When orthorhombic ZrTiPd (No. 63) is calculated with HSE, the volume is 18.0 Å³ per atom.

We ran PET-OMAD-S (machine-learned potential) on cubic MgScZnSn (No. 216) and found that its volume is 19.9 Å³ per atom.

When monoclinic MgAg2Al2 (No. 12) (at 4.5 GPa) is calculated with HSE, the volume is 16.8 Å³ per atom.

We ran r2SCAN+rVV10 on Ga2SbBi (I-42d) and found that its volume is 29.9 Å³ per atom.

When cubic Mg4Ag3PtSb4 (No. 215) is calculated with r2SCAN-L, the volume is 22.6 Å³ per atom.

When Heusler HfPd2Sn (No. 225) (-1.6% biaxial strain in the (001) plane) is calculated with SevenNet-l3i5 (machine-learned potential), the volume is 18.1 Å³ per atom.

We ran HSEsol+SOC on trigonal Cr2MoVN4 (No. 156) (+0.8% biaxial strain in the (0001) plane) and found that its volume is 8.4 Å³ per atom.

When α-Zn2V2O7 (No. 15) is calculated with r²SCAN, the volume is 13.2 Å³ per atom. Experimentally, Zn2V2O7 (C2/m) has a volume of 12.71 Å³/atom (diffraction).

We ran r²SCAN on Sc2SnN3 (Immm) and found that its volume is 12.3 Å³ per atom.

When Mg2RhAl3 (P63/mmc) is calculated with r²SCAN, the volume is 16.7 Å³ per atom.

We ran DFT-LDA on tetragonal FeGa2Te4 (No. 111) (remark: not the ground state) and found that its volume is 28.7 Å³ per atom.

When rhombohedral ordered HgS0.8Se0.2 (No. 160) is calculated with Stillinger-Weber (force field), the volume is 25.7 Å³ per atom.

When rhombohedral In5AlP6 (No. 146) is calculated with GGA-PBEsol, the volume is 24.4 Å³ per atom.

We ran PET-OMat-S+D3(BJ) (machine-learned potential) on CdI2-type SiS2 (-0.5% uniaxial strain along [11-20]) and found that its volume is 17.9 Å³ per atom. As measured, unstrained SiS2 (I-42d) has a volume of 21.34 Å³/atom (diffraction).

When tetragonal Rh5Al (No. 123) is calculated with MS1, the volume is 13.5 Å³ per atom.

When C15 TiCo2 (Fd-3m) (+3% biaxial strain in the (110) plane) is calculated with PET-MAD-S 1.6 (machine-learned potential), the volume is 12.3 Å³ per atom. Measurements on unstrained TiCo2 (Fd-3m) find a volume of 12.55 Å³/atom (diffraction).